DFT results

When SnZnCa (P63mc) is measured, the volume is 23.86 Å³/atom (diffraction). At the PET-OMAD-S (machine-learned potential) level, SnZnCa (space group P63/mmc, hexagonal) shows a mean atomic volume of 23.8 Å^3/atom.